DFT results

DFT (r2SCAN) gives LiMn3N (Pm-3m) a volume of 13 Å³/atom.
DFT (r2SCAN) gives Bi2SnO6 (P-31c) a volume of 14 Å³/atom.
DFT (r2SCAN) gives Hf2TaC (P-3m1) a volume of 17 Å³/atom.
DFT (r2SCAN) gives Bi2O3 (P42) a volume of 23 Å³/atom. When Bi2O3 (P-421c) is measured, the volume is 16.91 Å³/atom (diffraction).
r2SCAN+rVV10 gives Ag2InSbO6 (Cccm) a volume of 13 Å³/atom.
DFT (r2SCAN) gives SiP2O7 (C2/c) a volume of 10 Å³/atom. Experiment gives SiP2O7 (P21/c) a volume of 10.88 Å³/atom (diffraction).
DFT (r2SCAN) gives WCr3Pt4 (C2/m) a volume of 15 Å³/atom.
r2SCAN+U predicts that GaTi3O6 (P-1) has a volume of 12 Å³/atom.
r2SCAN+rVV10 predicts that Be4SnS4 (R3m) has a volume of 16 Å³/atom.
r2SCAN+rVV10 gives AlSi5B23 (P1) a volume of 10 Å³/atom.
DFT (r2SCAN) predicts that PaSc3OsPt3Sb4 (R3m) has a volume of 22 Å³/atom.
r2SCAN+rVV10 gives CaCdVO3Te (P21) a volume of 18 Å³/atom.
r2SCAN+rVV10 predicts that Te2SO3 (P21) has a volume of 19 Å³/atom.
r2SCAN+rVV10 predicts that Ag2Ta2Se5 (P1) has a volume of 23 Å³/atom.
r2SCAN+U gives MnGeBO5 (Pnma) a volume of 10 Å³/atom.
DFT (r2SCAN) gives WCo3 (P-6m2) a volume of 12 Å³/atom. Experimentally, WCo3 (P63/mmc) has a volume of 11.69 Å³/atom (diffraction).